BaCdPF (P4/nmm, no. 129), +1.5% equibiaxial strain in (001)
functional: LDA
computed electronic band gap: 0.84 eV

ZnMn2S4 (Fd-3m, no. 227)
functional: PBEsol
computed electronic band gap: 0.00 eV

LaSc2LuO6 (R32, no. 155)
functional: HSE06
computed electronic band gap: 5.40 eV

ordered W0.5Mo0.5Te2 (Cm, no. 8), +1% equibiaxial strain in (100)
functional: LDA
computed electronic band gap: 0.74 eV

Mg2CdZnO4 (Pm), +1.6% biaxial strain in the (001) plane
functional: GW (G0W0 from PBE)
computed electronic band gap: 2.37 eV

thortveitite-type cadmium diarsenate, +0.75% equibiaxial strain in (001)
functional: HSE06@PBE
computed electronic band gap: 3.20 eV

ZnS3 (Pmm2), on the lattice of MgS3
functional: PBE
computed electronic band gap: 0.00 eV

CABB (Fm-3m, no. 225), -2.4% (001) biaxial strain, out-of-plane dimension fixed
functional: PBEsol
computed electronic band gap: 0.94 eV
expt.: unstrained Cs2AgBiBr6 (double perovskite, Fm-3m): band gap 1.95 eV (diffuse reflectance)

zirconium(IV) selenide (P42/nmc, no. 137)
functional: HSE06@PBE
computed electronic band gap: 1.16 eV
expt.: ZrSe2 (P-3m1): band gap 1.2 eV

ordered In0.5Ga0.5Sb (P3m1, no. 156), shear strain of +3% between the [11-20] and [1-100] directions
functional: HSE06
remark: doubtful: the step to a band edge, which was taken from another method's bands, may not hold here
computed electronic band gap: 0.00 eV
expt.: unstrained In0.5Ga0.5Sb (alloy, F-43m): band gap 0.43 eV

ordered Ge0.125Si0.875 (C2/m, no. 12), -0.75% equibiaxial strain in (010)
functional: HSE06@PBE
computed electronic band gap: 1.02 eV

rutile-type zinc difluoride, P = 2.5 GPa
functional: HSE06@PBE
computed electronic band gap: 6.15 eV
expt.: ZnF2 (P42/mnm) at ambient pressure: band gap 7.0 eV